{"formula": "Co2KSe3", "sg": "P2_1/m", "xc": "DFT (r2SCAN)", "largest atom-resolved magnetic moment [Bohr magnetons]": 2.14, "volume magnetization μ_0M [T]": 0.00, "E(lowest non-FM order) − E(FM) [meV per magnetic atom]": -36}
{"formula": "W8Al7FeO32", "sg": "Cm", "xc": "r2SCAN+U", "remark": "the magnetic order is undecided", "largest atom-resolved magnetic moment [Bohr magnetons]": 3.96, "volume magnetization μ_0M [T]": 0.12, "E(lowest non-FM order) − E(FM) [meV per magnetic atom]": 0.0}
{"formula": "NbTa2S6", "sg": "C2/m", "xc": "r2SCAN+D4", "remark": "the magnetic order is undecided", "largest atom-resolved magnetic moment [Bohr magnetons]": 0.19, "volume magnetization μ_0M [T]": 0.00, "absolute spin polarisation at the Fermi level [%]": 0.00, "E(lowest non-FM order) − E(FM) [meV per magnetic atom]": -1}
{"formula": "VMnO4", "sg": "C2/c", "xc": "r2SCAN+U", "largest atom-resolved magnetic moment [Bohr magnetons]": 3.33, "volume magnetization μ_0M [T]": 0.00, "E(lowest non-FM order) − E(FM) [meV per magnetic atom]": -2}
{"formula": "MnDyGe", "sg": "Pnma", "xc": "DFT (r2SCAN)", "remark": "4f moments left out", "largest atom-resolved magnetic moment [Bohr magnetons]": 3.78, "volume magnetization μ_0M [T]": 0.00, "absolute spin polarisation at the Fermi level [%]": 0.00, "E(lowest non-FM order) − E(FM) [meV per magnetic atom]": -80}
{"formula": "W2Y2O7", "sg": "R3m", "xc": "DFT (r2SCAN)", "largest atom-resolved magnetic moment [Bohr magnetons]": 1.00, "volume magnetization μ_0M [T]": 0.00, "E(lowest non-FM order) − E(FM) [meV per magnetic atom]": -14}
{"formula": "Gd2Te5", "sg": "Cmcm", "xc": "DFT (r2SCAN)", "remark": "the magnetic order is undecided", "largest atom-resolved magnetic moment [Bohr magnetons]": 7.07, "volume magnetization μ_0M [T]": 0.00, "absolute spin polarisation at the Fermi level [%]": 0.00, "E(lowest non-FM order) − E(FM) [meV per magnetic atom]": -4}
{"formula": "ZrMn2Se6", "sg": "P-3m1", "xc": "r2SCAN+rVV10", "remark": "the magnetic order is undecided", "largest atom-resolved magnetic moment [Bohr magnetons]": 3.39, "volume magnetization μ_0M [T]": 0.35, "absolute spin polarisation at the Fermi level [%]": 79, "E(lowest non-FM order) − E(FM) [meV per magnetic atom]": 0.0}
{"formula": "CoFeSm", "sg": "Imma", "xc": "DFT (r2SCAN)", "remark": "4f moments left out", "largest atom-resolved magnetic moment [Bohr magnetons]": 2.70, "volume magnetization μ_0M [T]": 0.72, "absolute spin polarisation at the Fermi level [%]": 54, "E(lowest non-FM order) − E(FM) [meV per magnetic atom]": 64}
{"formula": "gadolinium indate", "sg": "P6_3/mmc", "xc": "DFT (r2SCAN)", "largest atom-resolved magnetic moment [Bohr magnetons]": 6.87, "volume magnetization μ_0M [T]": 0.00, "E(lowest non-FM order) − E(FM) [meV per magnetic atom]": -3}
{"formula": "UH2I2", "sg": "P-3m1", "xc": "r2SCAN+rVV10", "largest atom-resolved magnetic moment [Bohr magnetons]": 1.67, "volume magnetization μ_0M [T]": 0.00}
{"formula": "GdRu2Si2", "sg": "I4/mmm", "xc": "DFT (r2SCAN)", "remark": "the magnetic order is undecided", "largest atom-resolved magnetic moment [Bohr magnetons]": 7.10, "volume magnetization μ_0M [T]": 1.00, "absolute spin polarisation at the Fermi level [%]": 13, "E(lowest non-FM order) − E(FM) [meV per magnetic atom]": 3, "lab value": "ordered moment = 6.98 μB (tetragonal ThCr2Si2-type, for Gd, 5 K, neutron powder diffraction), saturation moment per atom = 1.4 μB (ThCr2Si2-type tetragonal, forced ferromagnetic, single crystal, 5 K, magnetization)"}
{"formula": "gamma-WFe2O6", "xc": "r2SCAN+U+rVV10", "largest atom-resolved magnetic moment [Bohr magnetons]": 3.95, "volume magnetization μ_0M [T]": 0.00, "E(lowest non-FM order) − E(FM) [meV per magnetic atom]": -101}
{"formula": "CaCo3P4O14", "sg": "P2_1/c", "xc": "r2SCAN+U", "largest atom-resolved magnetic moment [Bohr magnetons]": 2.64, "volume magnetization μ_0M [T]": 0.00, "E(lowest non-FM order) − E(FM) [meV per magnetic atom]": -2}
{"formula": "Ta7Co6", "sg": "R-3m", "xc": "DFT (r2SCAN)", "remark": "the magnetic order is undecided", "largest atom-resolved magnetic moment [Bohr magnetons]": 0.76, "volume magnetization μ_0M [T]": 0.06, "absolute spin polarisation at the Fermi level [%]": 10, "E(lowest non-FM order) − E(FM) [meV per magnetic atom]": -3}
{"formula": "AlMnZr", "sg": "Amm2", "xc": "DFT (r2SCAN)", "remark": "the magnetic order is undecided", "largest atom-resolved magnetic moment [Bohr magnetons]": 3.46, "volume magnetization μ_0M [T]": 0.26, "absolute spin polarisation at the Fermi level [%]": 1, "E(lowest non-FM order) − E(FM) [meV per magnetic atom]": -11}
{"formula": "RuTi12Zr3Ba16O48", "sg": "P1", "xc": "DFT (r2SCAN)", "remark": "the magnetic order is undecided", "largest atom-resolved magnetic moment [Bohr magnetons]": 1.06, "volume magnetization μ_0M [T]": 0.02, "E(lowest non-FM order) − E(FM) [meV per magnetic atom]": -1}
{"formula": "LaO3", "sg": "Cmcm", "xc": "r2SCAN+rVV10", "largest atom-resolved magnetic moment [Bohr magnetons]": 0.33, "volume magnetization μ_0M [T]": 0.00, "E(lowest non-FM order) − E(FM) [meV per magnetic atom]": -1}
{"formula": "Al35PtN36", "sg": "P3m1", "xc": "DFT (r2SCAN)", "largest atom-resolved magnetic moment [Bohr magnetons]": 0.36, "volume magnetization μ_0M [T]": 0.02}
{"formula": "RePd15Se32", "sg": "P-1", "xc": "DFT (r2SCAN)", "largest atom-resolved magnetic moment [Bohr magnetons]": 1.09, "volume magnetization μ_0M [T]": 0.02, "absolute spin polarisation at the Fermi level [%]": 38, "E(lowest non-FM order) − E(FM) [meV per magnetic atom]": 4}
{"formula": "Ir2La5", "sg": "C2/c", "xc": "DFT (r2SCAN)", "remark": "the magnetic order is undecided", "largest atom-resolved magnetic moment [Bohr magnetons]": 0.04, "volume magnetization μ_0M [T]": 0.02, "absolute spin polarisation at the Fermi level [%]": 6, "E(lowest non-FM order) − E(FM) [meV per magnetic atom]": 3}
{"formula": "Ga16PdCo47", "sg": "Fmm2", "xc": "DFT (r2SCAN)", "largest atom-resolved magnetic moment [Bohr magnetons]": 1.85, "volume magnetization μ_0M [T]": 1.21, "absolute spin polarisation at the Fermi level [%]": 60, "E(lowest non-FM order) − E(FM) [meV per magnetic atom]": 15}
{"formula": "Mn24BrF47", "sg": "P1", "xc": "r2SCAN+U", "largest atom-resolved magnetic moment [Bohr magnetons]": 4.28, "volume magnetization μ_0M [T]": 0.00, "E(lowest non-FM order) − E(FM) [meV per magnetic atom]": -18}
{"formula": "Co3Cu3Te2O12", "sg": "R-3", "xc": "r2SCAN+U", "remark": "the magnetic order is undecided", "largest atom-resolved magnetic moment [Bohr magnetons]": 2.58, "volume magnetization μ_0M [T]": 0.32, "E(lowest non-FM order) − E(FM) [meV per magnetic atom]": -10}